[r²SCAN+rVV10] PaU3Sb5 (P63/mcm): calculated bandgap energy = 0.00 eV
[GGA-PBE] Ni₄Fe₂CsSe₂ (P4/mmm, no. 123): theoretical density = 6.78 g/cm³, energy above the convex hull of competing phases = 106 meV per atom, E_coh = 4.16 eV per atom, total DOS at the Fermi energy = 0.78 per eV per atom
[r²SCAN] PtNa₂H₄ (I4/mmm, no. 139): volume = 12.8 A^3/atom; vs experiment: volume = 13.49 Å³/atom (diffraction)
[GGA-PBE] Al₄Mn₄C (I4/mmm, no. 139): highest magnetic moment on any atom = 1.54 μ_B, net magnetization = 0.73 T, abs((N_↑ − N_↓)/(N_↑ + N_↓)) at E_F = 43 %, energy gain of the FM state over the most stable alternative spin configuration = 0.0 meV per magnetic atom
[r²SCAN+rVV10] NiBr₂Cl₂ (P-3m1, no. 164): theoretical density = 4.00 g/cm³, energy above the convex hull of competing phases = 123 meV per atom, E_coh = 2.65 eV per atom
[HSE06] CdHgSe₂ (P3₂21, no. 154): calculated E_g^dir = 1.57 eV
[r²SCAN] α-Li₃Sb: ΔH_f = -0.74 eV per atom
[r²SCAN] Nb₂FeO₆ (P4₂/mnm, no. 136): calculated bandgap energy = 0.40 eV; vs experiment: Nb2FeO6 (columbite, Pbcn): optical gap = 2.08 eV (Fe2+ to Nb5+ charge-transfer transition)
[r²SCAN] SrCsCl₃ (Pnma, no. 62): theoretical density = 3.05 g/cm³, energy above the convex hull of competing phases = -17 meV per atom, E_coh = 3.91 eV per atom
[r²SCAN] Pb₂Na₂Ge₂O₇ (P-3, no. 147): calculated E_g^dir = 3.49 eV
[r²SCAN+U] MoZnSr₂O₆ (P2₁/c, no. 14): volume = 12.4 A^3/atom; vs experiment: MoZnSr2O6 (I4/m): volume = 12.46 Å³/atom (diffraction)
[r²SCAN+U+rVV10] MnCsBr₃ (P6₃/mmc, no. 194): calculated bandgap energy = 4.08 eV
[r²SCAN] MnFe(CO3)2 (P2/c): calculated E_g^dir = 1.25 eV
[r²SCAN] TiSCl (I-4m2, no. 119): theoretical density = 3.05 g/cm³, E_coh = 4.71 eV per atom
[r²SCAN+U] FeNaIO₆ (C2, no. 5): theoretical density = 4.37 g/cm³, energy above the convex hull of competing phases = 50 meV per atom
[r²SCAN] Ir₅TiSc₂B₂ (P4/mbm, no. 127): theoretical density = 13.67 g/cm³, energy above the convex hull of competing phases = -30 meV per atom, E_coh = 7.05 eV per atom, total DOS at the Fermi energy = 0.24 per eV per atom